First-principles data

CdZn3O4 (space group I-42m) by GGA-PBEsol -> volume 12.8 Å^3/atom
ordered Ba$_{0.5}$Sr$_{0.5}$Ti$_{0.5}$Zr$_{0.5}$O$_3$ (space group #216), ε$_{biax}$ = -0.8% in the (001) plane by rigid-ion Morse (force field) -> volume 13.3 Å^3/atom
ZnC$_2$Se$_2$ (space group #7), at a pressure of 2 GPa by LDA -> volume 14.4 Å^3/atom
ordered In$_{0.75}$Al$_{0.25}$As (space group #156) by MACE-MPA-0+D3(BJ) (machine-learned potential) -> volume 27.1 Å^3/atom
La8N4S3Se3 (space group Pm), -2.25% biaxial strain in the (001) plane by GGA-PBEsol -> volume 23.7 Å^3/atom
TaN (space group P63/mmc) by GGA-PBEsol -> volume 10.6 Å^3/atom; vs expt.: volume 9.89 Å³/atom (diffraction)
CdTe (cadmium telluride) by AM05 -> volume 35.2 Å^3/atom; vs expt.: volume 34.01 Å³/atom (diffraction)
HfSi$_5$C$_6$ (space group #6) by GFN1-xTB (tight binding) -> volume 12.0 Å^3/atom
NbMoCN (space group P3m1) by GGA-PBEsol -> volume 10.5 Å^3/atom
Li4AgBr5 (space group I4/mmm) by GGA-PBE -> volume 22.2 Å^3/atom
Ge$_2$In$_2$STe$_4$ (space group #8) by GGA-PBEsol -> volume 27.2 Å^3/atom
GeSi4C5 (space group I-4m2), -2.4% uniaxial strain along [110] by PET-OMat-S+D3(BJ) (machine-learned potential) -> volume 10.5 Å^3/atom